At the MACE-MPA-0 (machine-learned potential) level, RuCo<sub>3</sub>Si<sub>4</sub> (space group No. 146) (+1.5% (10-10) biaxial strain) shows an atomic volume of 11.6 Å³/atom.
At the PET-OMat-S (machine-learned potential) level, Ga<sub>2</sub>NP (space group No. 156) (-1.5% (0001) biaxial strain) shows an atomic volume of 15.8 Å³/atom.
Experiment gives unstrained KNbO3 (Amm2) a volume of 12.94 Å³/atom (diffraction). According to PBE, orthorhombic perovskite potassium niobate ([100] axis strained uniaxially by -2%) has an atomic volume of 13.4 Å³/atom.
Experimentally, unstrained Ni4B3 (C2/c) has a volume of 8.52 Å³/atom (diffraction). According to PET-OMAD-S (machine-learned potential), Ni4B3 (space group C2/c) (-1.5% biaxial strain in the (100) plane) has an atomic volume of 8.1 Å³/atom.
According to PET-OMAD-S (machine-learned potential), Y2MgSe4 (space group Fd-3m) has an atomic volume of 27.4 Å³/atom.
Experiment gives AlCu (C2/m) a volume of 14.03 Å³/atom (diffraction). According to rVV10, AlCu (space group No. 194) has an atomic volume of 15.7 Å³/atom.
In experiments on unstrained In2S3 (R-3c), the volume is 21.83 Å³/atom (diffraction). According to r²SCAN+rVV10, In2S3 (space group R-3m) (-1.5% biaxial strain in the (0001) plane) has an atomic volume of 22.1 Å³/atom.
At the PBE level, Pb<sub>4</sub>C<sub>3</sub>Ge (space group No. 215) ([110] axis strained uniaxially by -0.75%) shows an atomic volume of 22.2 Å³/atom.
In experiments on unstrained CsAuCl3 (I4/mmm), the volume is 30.49 Å³/atom (diffraction). At the MACE-MPA-0+D3(BJ) (machine-learned potential) level, tetragonal CsAuCl<sub>3</sub> perovskite ([001] axis strained uniaxially by +1.6%) shows an atomic volume of 30.7 Å³/atom.
Experimentally, unstrained Cu3TeS3Cl (R3m) has a volume of 20.34 Å³/atom (293 K, diffraction). According to CHGNet 0.3.0 (machine-learned potential), Cu3TeS3Cl (space group R3m) (-1.6% biaxial strain in the (10-10) plane) has an atomic volume of 20.4 Å³/atom.
According to PET-OMAD-S (machine-learned potential), CoPdPt<sub>2</sub>Ge<sub>2</sub>Si<sub>2</sub> (space group No. 107) (+1.5% (001) biaxial strain) has an atomic volume of 14.4 Å³/atom.
At the PBE level, BaSrF4 (space group P4/mmm) shows an atomic volume of 18.6 Å³/atom.